1. trigonal In3CuNi2 (space group P-3m1): HSE12s cell volume per atom 16 Å³/atom
2. trigonal Pd2TaP2 (space group P-3m1): PET-OMat-S (machine-learned potential) shear modulus (VRH average) 52.42 GPa, polycrystalline Young's modulus (Hill) 142.4 GPa, C11 240.5 GPa, C12 143.0 GPa, C13 136.9 GPa, C33 199.7 GPa
3. hexagonal Pd5Ca (space group P6/mmm): DFT-PBEsol cell volume per atom 17 Å³/atom; vs observed: volume 16.15 Å³/atom (diffraction)
4. HfFeGa5 (space group P4/mmm), -3.6% uniaxial strain along [100]: PET-OMAD-S (machine-learned potential) E_strain 10.30 meV per atom, uniaxial normal stress (compression negative) -6.163 GPa
5. orthorhombic Ni2Sc2Si (space group Immm): PBEsol+DMFT largest paramagnetic-state d-shell local moment at long times 0.049 μ_B, maximum instantaneous local moment of a d shell 0.990 μ_B, quasiparticle mass enhancement 1.065
6. YInW2O8 (space group P-3m1): PET-MAD-S 1.6 (machine-learned potential) (remark: without LO-TO splitting) highest phonon wavenumber at q = 0 (without LO–TO splitting) 977 1/cm
7. cubic zinc dioxide (space group Pa-3), biaxially strained by -4.5% in the (001) plane: DFT-r2SCAN lowest zone-center optical phonon frequency (negative if imaginary) 106.5 1/cm, average high-frequency dielectric constant 3.789, polarization-averaged long-wavelength refractive index 1.946
8. orthorhombic VNbO5 (space group Ama2): DFT-r2SCAN maximum first-shell V–neighbour separation r_max 1.704 Å